We ran DFT (LDA) on O3-CrNaO2 (remark: not the ground state) and found that its largest atomic spin magnetic moment is 3.030 μ_B.
We ran rev-vdW-DF2 on rhombohedral Cl6NiTi (space group R3) ((0001) plane strained biaxially by -3%) and found that its volume is 21.0 Å³/atom.
When tetragonal BiKO6TaY (space group P4mm) is calculated with DFT-PBE, the orientationally averaged effective hole mass (harmonic average) is 1.570 m0.
We ran DFT-r2SCAN on rock-salt HfN (space group Fm-3m) and found that its volume is 11.5 Å³/atom. When HfN (Fm-3m) is measured, the volume is 11.53 Å³/atom (diffraction).
When normal spinel Al2MgO4 is calculated with MACE-MPA-0 (machine-learned potential), the volume is 9.7 Å³/atom. In the lab, it shows a volume of 9.45 Å³/atom (diffraction).
We ran GFN1-xTB (tight binding) on In2Ga2AlAs5 (space group R3m) (+2% biaxial strain in the (0001) plane) and found that its strain energy per atom is 5.815 meV/atom and its average of the two in-plane principal stresses (tension taken as positive) is 1.867 GPa.
We ran PBE+D3(BJ) on ZrCl4 (space group P2/c) (-2% uniaxial strain along [100]) and found that its strain energy per atom is 0.611 meV/atom and its uniaxial tensile stress (negative in compression) is -0.278 GPa.
When orthorhombic Hf2MgO5 (space group Cmcm) (at 7.5 GPa) is calculated with MACE-MPA-0 (machine-learned potential), the volume is 12.9 Å³/atom.
We ran DFT-PBE on monoclinic C2Fe3Ni3 (space group C2) (uniaxial strain ∥ [001]: -1.5%) and found that its electronic DOS in a window of about ±0.2 eV centered on the Fermi energy is 0.727 states/eV per atom, its spin polarisation of the electronic states near the Fermi level is -31.44 % and its largest atomic spin magnetic moment is 2.202 μ_B.
When orthorhombic Al3La2O9Y (space group Cmmm) ((001) biaxial strain, ε∥ = +2.4%, ε⊥ = 0) is calculated with optB88-vdW, the orientationally averaged effective hole mass (harmonic average) is 0.881 m0.
We ran DFT (LDA) on AsFeO3 (space group R3m) and found that its calculated band gap is 0.97 eV.
We ran PET-MAD-S 1.6 (machine-learned potential) on tetragonal ordered GaP0.2As0.8 (space group I-4m2) and found that its Hill-averaged shear modulus GH is 42.01 GPa, its Young's modulus (Voigt–Reuss–Hill average) is 103.8 GPa, its C11 is 129.1 GPa, its C12 is 20.85 GPa, its C13 is 46.03 GPa and its C33 is 103.5 GPa.
When CoPtNi2Si4 (space group Pm) (-0.8% uniaxial strain along [100]) is calculated with optB88-vdW, the electronic DOS in a window of about ±0.2 eV centered on the Fermi energy is 0.287 states/eV per atom.
We ran PBE+D3 on MgZnO2 (space group C2/m) (remark: doubtful) and found that its orientationally averaged effective hole mass (harmonic average) is 0.942 m0.
When trigonal SSe5Sn3 (space group P3m1) is calculated with PBE+D3(BJ), the length of lattice vector a is 3.812 angstrom, the cell length c is 17.92 angstrom, the crystal density is 5.764 g cm⁻³, the average nearest-neighbor distance ⟨dNN⟩ is 2.702 angstrom, the distance from selenium to the closest atom in its first coordination shell is 2.718 angstrom and the maximum first-shell Se–neighbour separation r_max is 2.724 angstrom.
When a freestanding sheet of NiSe (in-plane εxx = εyy = +2%) is calculated with DFT (LDA), the electronic DOS in a window of about ±0.2 eV centered on the Fermi energy is 1.818 states/eV per atom, the strain energy per atom is 3.667 meV/atom and the average in-plane stress σ2D (+ tensile, − compressive) is 0.505 N/m.
When a freestanding sheet of ordered TiCl1.5Br1.5 is calculated with PBEsol+U, the largest atomic spin magnetic moment is 0.840 μ_B.
When In5GaAs6 (space group Cm) is calculated with AM05, the volume is 27.8 Å³/atom.
We ran DFT-PBEsol on α-MoSi2 (uniaxial strain ∥ [110]: +0.8%) and found that its volume is 13.4 Å³/atom. In experiments on unstrained MoSi2 (I4/mmm), the volume is 13.42 Å³/atom (diffraction).
When MnNi4 (space group I4/mmm) is calculated with PET-OMat-S (machine-learned potential) (remark: without LO-TO splitting), the ω_max(Γ) is 282 1/cm.
We ran HSE06@PBE on orthorhombic Na2O3Si (space group Cmc21) ((010) plane strained biaxially by +1%) and found that its calculated band gap is 5.62 eV.
When trigonal Ir2MoRh (space group P3m1) is calculated with MS2 (remark: doubtful: it includes the strain energy of another functional's geometry), the formation energy from the elements is -0.09 eV/atom.
When orthorhombic CoMnNiPd (space group Pmmm) ((001) plane strained biaxially by +0.5%) is calculated with DFT (LDA), the magnetic moment per atom is 1.31 μ_B/atom.
When rhombohedral BiFe2LaO6 (space group R32) (at 7.5 GPa) is calculated with DFT-PBEsol (remark: doubtful), the electronic DOS in a window of about ±0.2 eV centered on the Fermi energy is 0.492 states/eV per atom.
We ran DFT-PBEsol on trigonal ordered Ge0.75Si0.25 (space group P3m1) (remark: without LO-TO splitting) and found that its ω_max(Γ) is 382 1/cm.
We ran PBE+D3(BJ) on rhombohedral SSb2SeTe (space group R3m) ((0001) plane strained biaxially by -1.5%) (remark: without LO-TO splitting) and found that its ω_max(Γ) is 217 1/cm.
We ran DFT-PBEsol on 8H-ZnS (space group P63mc) and found that its electron effective mass m* is 0.17 m0. Experimentally, ZnS (phase not stated) has an electron mass of 0.28 m_e (300 K).
When a freestanding sheet of ordered SnS0.5Te0.5 (in-plane εxx = εyy = +4%) is calculated with LAK, the electron affinity is 3.39 eV.
We ran DFT-PBE on orthorhombic Au4CdK2S4 (space group Ibam) ((010) biaxial strain, ε∥ = +1.5%, ε⊥ = 0) and found that its average nearest-neighbor distance ⟨dNN⟩ is 2.549 angstrom, its distance from sulfur to the closest atom in its first coordination shell is 2.332 angstrom and its maximum first-shell S–neighbour separation r_max is 2.333 angstrom.
We ran DFT-PBEsol on tetragonal ordered Hf0.25Zr0.75O2 (space group I-42m) and found that its frequency of the lowest Γ-point optical mode (negative values denote imaginary frequencies) is 85.31 1/cm, its relative permittivity εr (electronic contribution, averaged over directions) is 5.481, its n_avg (long-wavelength limit, mean over directions) is 2.341 and its signed birefringence (nε − nω) is -0.123.
We ran DFT-PBEsol on rhombohedral Co2Ni3Si10 (space group R-3m) ((0001) plane strained biaxially by -1.6%) and found that its volume is 12.5 Å³/atom.
We ran MACE-MPA-0 (machine-learned potential) on tetragonal GdKO6Sn2 (space group P4/mmm) and found that its volume is 13.5 Å³/atom.